## titanium nickel silicide (TiNi2Si2) (I4/mmm)
DFT-LDA results
remark: doubtful: it includes the strain energy of another functional's geometry
formation energy: -0.71 eV/atom

## zirconium tantalum carbide (ZrTaC2) (R-3m), 2 + 2 superlattice
DFT (r2SCAN) results
density of states within about 0.4 eV of the Fermi level: 0.244 states/eV per atom
shear modulus (Hill average): 207.2 GPa
Young's modulus (Hill average): 499.2 GPa
Poisson's ratio (Hill average): 0.205
longitudinal speed of sound in a polycrystal: 7.383 km/s
transverse speed of sound in a polycrystal: 4.499 km/s

## ordered Sc0.5Ga0.5N (Pmc21)
hybrid DFT (HSE06) results
median energy of the optical transitions: 7.252 eV

## Cr-Ru-Rh-Zn compound Cr2Ru3Rh3Zn4 (Pmmm), 1 + 1 superlattice
DFT (PBEsol) results
mean distance from Ru to its 8 nearest neighbours: 2.558 Å

## Ni-Pd-Al compound NiPdAl (P4/mbm), 1 + 1 superlattice
DFT (PBEsol) results
volume: 13.3 Å³/atom

## theta-TaN
DFT (r2SCAN) results
density: 15.03 g/cm³
mean distance to the nearest neighbour: 2.226 Å
lattice constant a: 2.936 Å
lattice constant c: 2.884 Å
mean distance from Ta to its 6 nearest neighbours: 2.226 Å
measured: a = 2.94, c = 2.89 Å (single crystal, single-crystal XRD); TaN (hexagonal): density 14.36 g/cm³ (X-ray density)

## Nb-Ir-Co compound NbIrCo2 (Ama2)
SevenNet-0 (machine-learned potential) results
shear modulus (Hill average): 50.10 GPa
Young's modulus (Hill average): 139.6 GPa
highest zone-centre vibration of the computed cell: 202.3 cm⁻¹
Poisson's ratio (Hill average): 0.393
longitudinal speed of sound in a polycrystal: 4.736 km/s
transverse speed of sound in a polycrystal: 1.990 km/s

## LaDyCo4B2C2 (Amm2), 1 + 1 superlattice
DFT (PBEsol) results
remark: not the ground state
net magnetic moment: 0.47 μB/atom

## gadolinium iridium carbide (GdIr3C) (Pm-3m)
DFT (PBEsol) results
density: 16.95 g/cm³
mean distance to the nearest neighbour: 2.264 Å
lattice constant a: 4.181 Å
mean distance from Ir to its 2 nearest neighbours: 2.090 Å

## beryllium gallium telluride (BeGa2Te4) (I-4)
DFT (PBEsol) results
volume: 27.8 Å³/atom

## MnCoFe2Al8 (P4/mmm), 1 + 1 superlattice
r²SCAN+SOC results
theoretical band gap: 0.00 eV

## Zr2Mn2Zn6CuHg (R3m), 2 + 2 superlattice
SevenNet-l3i5 (machine-learned potential) results
formation energy: -0.08 eV/atom